orthorhombic cadmium manganite in Imma / LDA (remark: doubtful: it includes the strain energy of another functional's geometry) / enthalpy of formation: -1.5 eV atom⁻¹
Al6MoO12 in R-3 / LDA (remark: doubtful: it includes the strain energy of another functional's geometry) / enthalpy of formation: -3.0 eV atom⁻¹
orthorhombic MgGe6 (magnesium germanide) in Cmcm / r2SCAN / enthalpy of formation: 0.2 eV atom⁻¹
tetragonal Sr3In2O6 (strontium indium oxide) in I4/mmm / HSE06 / enthalpy of formation: -2.3 eV atom⁻¹
hexagonal CaMgPH in P63mc / PBEsol / enthalpy of formation: -0.8 eV atom⁻¹
monoclinic Ag2PbSiSe2Te2 in C2 / PBEsol / enthalpy of formation: -0.2 eV atom⁻¹
monoclinic Li2Y2SiS6 in Cc / LDA (remark: doubtful: it includes the strain energy of another functional's geometry) / enthalpy of formation: -1.6 eV atom⁻¹
tetragonal intermetallic TiAlCo2 in P4/mmm / LAK (remark: doubtful: it includes the strain energy of another functional's geometry) / enthalpy of formation: -0.4 eV atom⁻¹; vs experiment: TiAlCo2 (Fm-3m): formation enthalpy -220 kJ/mol (powder, 298 K, high-temperature direct synthesis calorimetry)
PtCo2PdNi4 in Pmmm / MACE-MPA-0 (machine-learned potential) / enthalpy of formation: 0.0 eV atom⁻¹
PbCoF4 in C2/m / PBEsol / enthalpy of formation: -1.9 eV atom⁻¹
cubic intermetallic MgNi2Al in Fm-3m / r2SCAN / enthalpy of formation: -0.4 eV atom⁻¹
tetragonal intermetallic YCu2AlGa in I4mm / PBEsol / enthalpy of formation: -0.4 eV atom⁻¹
trigonal Ca3Mg6Sb2PAs3 in P31m / TPSS (remark: doubtful: it includes the strain energy of another functional's geometry) / enthalpy of formation: -0.9 eV atom⁻¹
trigonal PbSn2S3 (lead tin sulfide) in P-3m1 / SCAN (remark: doubtful: it includes the strain energy of another functional's geometry) / enthalpy of formation: -0.5 eV atom⁻¹
orthorhombic intermetallic ZrPt6Ag in Cmmm, Cmmm order / PBEsol / enthalpy of formation: -0.5 eV atom⁻¹
Hf6SnBi2 in P-62m, P-62m order with 42% unlike pairs / PET-MAD-S 1.6 (machine-learned potential) / enthalpy of formation: -0.2 eV atom⁻¹
tetragonal TeSe2 in P41212 / RPA@r2SCAN / enthalpy of formation: 0.1 eV atom⁻¹
hexagonal intermetallic HfCuGa in P-62m / MACE-MPA-0 (machine-learned potential) / enthalpy of formation: -0.4 eV atom⁻¹
orthorhombic Cd2AlNS2 in Cmc21 / r2SCAN / enthalpy of formation: -0.9 eV atom⁻¹
Mg2BeCd3Se6 in P3m1 / PET-OMat-S (machine-learned potential) / enthalpy of formation: -0.8 eV atom⁻¹
monoclinic intermetallic W16AgAu in C2/m / r2SCAN / enthalpy of formation: 0.3 eV atom⁻¹
rhombohedral CuAsS2 in R3m / PBEsol / enthalpy of formation: -0.1 eV atom⁻¹
tetragonal Ti4C5 (titanium carbide) in I4/m / PET-OMAD-S (machine-learned potential) / enthalpy of formation: -0.1 eV atom⁻¹
cubic Mg4Ir8Al3Si (magnesium iridium aluminum silicide) in Pm-3m / r2SCAN+rVV10 / enthalpy of formation: -0.7 eV atom⁻¹
orthorhombic ScWB2 (scandium tungsten boride) in Amm2 / RPA@r2SCAN / enthalpy of formation: -0.6 eV atom⁻¹
Mn8Ge in I4/mmm / PET-OMat-S (machine-learned potential) / enthalpy of formation: 0.0 eV atom⁻¹
orthorhombic TiMo2NbTe8 (titanium molybdenum niobium telluride) in Pmm2 / vdW-DF2 (remark: doubtful: it includes the strain energy of another functional's geometry) / enthalpy of formation: -0.1 eV atom⁻¹
ZrSc2Pt3In3 in Amm2 / HSE06 / enthalpy of formation: -1.1 eV atom⁻¹
orthorhombic intermetallic NbIr in Pnma / r2SCAN / enthalpy of formation: -0.5 eV atom⁻¹
trigonal VTi3S4Te4 in P3m1 / PBEsol (remark: doubtful: it includes the strain energy of another functional's geometry) / enthalpy of formation: -0.9 eV atom⁻¹
MgZr4In5 in P4/mmm / OFR2 (remark: doubtful: it includes the strain energy of another functional's geometry) / enthalpy of formation: -0.3 eV atom⁻¹
trigonal Ba3Mg2Cu2Sb4 (barium magnesium copper antimonide) in P-3m1 / vdW-DF3-opt2 / enthalpy of formation: -0.8 eV atom⁻¹